Simulation summary

* Ga₂BP₃ (Imm2, #44): rMS-RPBEl volume 17.3 Å³/atom
* Ti-Ni-Al compound TiNi₂Al₃ (P4/mmm, #123): r2SCAN meta-GGA volume 13.1 Å³/atom
* tetragonal TlInTe₂ (I4/mcm, #140), pressure: 3 GPa: r2SCAN meta-GGA volume 30.8 Å³/atom; vs experimental value: TlInTe2 (I4/mcm) at ambient pressure: volume 32.28 Å³/atom (diffraction)
* ordered Sr₀.₅Ca₀.₅SnTe₁.₅S₀.₅ (Pm, #6): DFT (PBEsol) volume 31.1 Å³/atom
* Ca-Lu-Ru compound CaLu₂Ru (P4/mmm, #123): DFT (PBEsol) volume 25.5 Å³/atom
* Mo-Ru-Ni compound Mo₆RuNi (Pm-3, #200): rev-vdW-DF2 volume 14.8 Å³/atom
* InBSb₂ (R3m, #160): DFT (PBEsol) volume 23.9 Å³/atom
* calcium magnesium arsenide CaMg₅As₄ (P-3m1, #164): r2SCAN meta-GGA volume 22.2 Å³/atom